{"formula": "HfWO5", "sg": "Pmn21, No. 31", "case": "+2% equibiaxial strain in (100)", "xc": "HSE06@PBE", "calculated E_gap [eV]": 2.7}
{"formula": "ScIn3O6", "sg": "P-3m1", "case": "+0.8% uniaxial strain along [11-20]", "xc": "DFT-PBE", "calculated E_gap [eV]": 1.1}
{"formula": "LiNbO3", "sg": "R3m, No. 160", "measured": "LiNbO3 (R3c): band gap = 4.0 eV (approximate)", "xc": "GW (G0W0@LDA)", "calculated E_gap [eV]": 4.6}
{"formula": "beta-quartz GeO2", "measured": "GeO2 (rutile, P42/mnm): band gap = 4.68 eV (10 K, optical absorption)", "xc": "HSE06@PBE", "calculated E_gap [eV]": 4.9}
{"formula": "1T-PtS2", "case": "in the PtSe2 lattice", "measured": "unstrained PtS2 (P-3m1): band gap = 0.95 eV (layer-type structure)", "xc": "DFT (LDA)", "calculated E_gap [eV]": 0.2}
{"formula": "MoS2", "case": "2D sheet, ε_biax = +1% in plane", "xc": "DFT-PBEsol", "calculated E_gap [eV]": 1.6}
{"formula": "LaRu4P12", "sg": "Im-3, No. 204", "case": "ε_biax = -1.5% in the (001) plane, all other strains zero", "measured": "unstrained LaRu4P12 (filled skutterudite, Im-3): band gap = 0 eV (a metal, no gap)", "xc": "DFT-PBEsol", "calculated E_gap [eV]": 0.0}
{"formula": "ordered Ga0.5Al0.5N", "sg": "P3m1, No. 156", "xc": "r2SCANh", "calculated E_gap [eV]": 3.8}
{"formula": "ordered In0.5Al0.5Sb", "sg": "P-4m2, No. 115", "case": "+1% [100] uniaxial strain", "xc": "GW (G0W0@LDA)", "calculated E_gap [eV]": 0.9}
{"formula": "NaCl-type NaH", "xc": "DFT-PBEsol", "calculated E_gap [eV]": 3.6}
{"formula": "NbPtS4", "case": "sheet", "xc": "GFN1-xTB (tight binding)", "calculated E_gap [eV]": 0.0}
{"formula": "Rb2SbNbO6", "sg": "Fm-3m, No. 225", "xc": "DFT-r2SCAN", "remark": "doubtful", "calculated E_gap [eV]": 2.5}
{"formula": "P4S5", "sg": "P21/m, No. 11", "xc": "r2SCAN+D3(BJ)", "calculated E_gap [eV]": 2.6}
{"formula": "Sr2RhO2S2", "sg": "Imm2, No. 44", "case": "+0.75% [001] uniaxial strain", "xc": "DFT-PBE", "calculated E_gap [eV]": 0.0}
{"formula": "Bi5SbSeTe8", "case": "2D sheet, ε_biax = -1% in plane", "xc": "HSE06@PBE", "calculated E_gap [eV]": 1.3}
{"formula": "LaAgSeTe", "sg": "P21/c", "case": "on the lattice of LaAgSTe", "xc": "PBE0@PBE", "calculated E_gap [eV]": 2.0}
{"formula": "ordered BeHf0.25Ti0.75Si", "sg": "P2/m, No. 10", "xc": "WC", "calculated E_gap [eV]": 0.0}
{"formula": "YScGa2O6", "sg": "P21/c, No. 14", "case": "ε_biax = -3% in the (001) plane, all other strains zero", "xc": "DFT-PBEsol", "calculated E_gap [eV]": 2.6}
{"formula": "ZrTiSi4", "sg": "Amm2", "case": "+3% biaxial strain in the (001) plane, other dimensions held", "xc": "DFT-PBEsol", "calculated E_gap [eV]": 0.0}
{"formula": "TiTaNbAl9", "sg": "Fmm2, No. 42", "case": "[001]–[010] shear strain: +3%", "xc": "DFT-PBE", "calculated E_gap [eV]": 0.0}
{"formula": "Ag3AuI4", "sg": "P3m1", "case": "-0.5% biaxial strain in the (0001) plane", "xc": "r2SCAN+rVV10", "calculated E_gap [eV]": 1.3}
{"formula": "Ta5W2C7", "sg": "R-3m", "case": "+1.5% biaxial strain in the (0001) plane", "xc": "DFT-r2SCAN", "calculated E_gap [eV]": 0.0}
{"formula": "TiNbCo4Al2", "sg": "Pmm2", "case": "-1% uniaxial strain along [001]", "xc": "RPBE", "calculated E_gap [eV]": 0.0}
{"formula": "Sn3PbO4", "case": "2D sheet, uniaxial strain of +1.6% in the sheet plane, transverse to the shortest primitive vector", "xc": "HSE06@PBE", "calculated E_gap [eV]": 3.6}